Task: estimate the PBE result for the neutral V_O defect (site 4 of 6) in Ga3AlO6 (No. 8) (30-atom supercell).
Answer: calculated largest gap near EF 2.137 eV and calculated gap between the highest occupied and lowest unoccupied levels 2.137 eV
Measurements on Al0.5Ga1.5O3 (alloy, monoclinic beta, C2/m) find a band gap of 5.15 eV (film, XPS energy loss onset).

Q: What does rev-vdW-DF2 give for WMoO6 (Pmc21)?
A: The lattice parameter a is 3.740 Å, the b is 3.842 Å, the lattice parameter c is 14.18 Å, the theoretical density is 6.128 g/cc, the mean nearest-neighbour distance is 1.788 Å and the mean layer spacing is 7.088 Å.

Task: estimate the PBE result for Pb substituting for Au (site 1 of 2) in Cs4AgAu3O4 (Fmm2) (1 in 9).
Answer: total spin magnetic moment of the cell 1 Bohr magnetons and largest single-site spin moment (m_max) 0.683 Bohr magnetons

Task: estimate the RPBE result for the neutral V_As defect in Al3AsSb2 (No. 115) (24-atom supercell, referenced to the pure elements) (remark: doubtful: it includes the strain energy of another functional's geometry).
Answer: formation energy E_f 3.27 eV

Task: estimate the PBEsol result for Ba2Cl3F (No. 26).
Answer: electron effective mass 0.81 m₀

Q: What does PBEsol give for the neutral As_In defect (next to 6 Sb) in In3AsSb2 (No. 164) (24-atom supercell)?
A: The mean radial displacement of the defect's first coordination shell (positive outward) is -0.089 Å and the maximum change in position of a host atom is 0.093 Å.

Task: estimate the r2SCAN result for the (11-20) face of K2ClBr (No. 166) (9.0-Å-thick slab).
Answer: ionisation energy 5.96 eV

Task: estimate the PBE result for F substituting for O (site 2 of 2) in GaAlO3 (R32) (8.33% F).
Answer: lattice parameter a 5.001 Å, lattice parameter c 13.55 Å, mean dopant–neighbour distance over the 4 closest atoms 2.253 Å and volumetric strain based on volume per atom 4.827 %

Q: What does PBE give for the (11-20) face of GaBSb2 (No. 160) (6.1-Å-thick slab) (remark: doubtful: the gap is so narrow that the bands may be crossed or inverted)?
A: The calculated minimum direct energy gap is 0.032 eV.

Q: What does LDA give for thortveitite-type indium pyrosilicate?
A: The E_form is -2.63 eV per atom.

Task: estimate the PBEsol result for the neutral V_Y defect in Y3Au3Sb4 (No. 220) (40-atom supercell, referenced to the pure elements).
Answer: formation energy E_f 4.38 eV

Task: estimate the PBE result for the (110) face of CoNiAl2 (No. 123) (4.1-Å-thick slab).
Answer: WF 4.75 eV

Q: What does PBEsol give for CrAu3 (No. 221)?
A: The magnetic moment is 1.14 μB/atom.

Q: What does PBEsol give for the (11-20) face of PbSnSSe (No. 160) (10.5-Å-thick slab)?
A: The ionisation energy is 4.33 eV.

Task: estimate the PBE result for the (010) face of SnSi2CGe2 (No. 8) (5.5-Å-thick slab).
Answer: electronic DOS in a window of about ±0.2 eV centered on the Fermi energy 0.331 states/eV per atom

Task: estimate the LDA result for alpha-stannous oxide (No. 129).
Answer: E_form -1.39 eV per atom
When it is measured, the formation enthalpy is -286 kJ/mol, or -1.48 eV/atom (tetragonal).

Task: estimate the r²SCAN+D3(BJ) result for the Ta_Ti defect in TiSnS2Se2 (No. 156) (1 in every 4 substituted).
Answer: lattice parameter a 3.613 Å, lattice parameter c 12.02 Å, mean dopant–neighbour distance over the 6 closest atoms 2.536 Å and volumetric strain based on volume per atom -0.167 %

Q: What does r2SCAN give for a film with its surfaces parallel to the (100) planes of Fe2Ni3 (~7 Å thick ({211} of the parent cubic lattice), outermost Ni replaced by Pd)?
A: The WF is 4.37 eV.

Q: What does PBE give for Pb6Te2SeS3 (C2/m) (remark: doubtful: it includes the strain energy of another functional's geometry)?
A: The E_form is -0.48 eV per atom.

Q: What does PBEsol give for the (10-10) face of C14 Be2V (No. 194) (7.5-Å-thick slab)?
A: The electronic DOS in a window of about ±0.2 eV centered on the Fermi energy is 0.650 states/eV per atom.

Task: estimate the r²SCAN+D3(BJ) result for the Sn_In defect in InGa3Te2Se2 (No. 156) (x_Sn = 25%) (remark: doubtful: the moment doesn't fit the electron count, so bands are partly filled on this k-mesh).
Answer: total spin magnetic moment of the cell 0.667 Bohr magnetons and largest single-site spin moment (m_max) 0.089 Bohr magnetons

Task: estimate the LDA result for Sc2InN3 (No. 12).
Answer: E_form -1.52 eV per atom

Task: estimate the PBEsol result for AuIn4 (Ccce).
Answer: E_form -0.13 eV per atom

Q: What does PET-MAD-S 1.6 (machine-learned potential) give for zinc-blende mercuric telluride?
A: The longitudinal sound velocity vl (polycrystalline) is 2.512 km s⁻¹, the S-wave velocity of the polycrystalline material is 1.029 km s⁻¹ and the Debye temperature ΘD from the average sound velocity is 105.4 K.
In the lab, HgTe (F-43m) shows a longitudinal speed of sound of 2.76 km/s (298 K) and a Debye temperature of 141 K (sphalerite).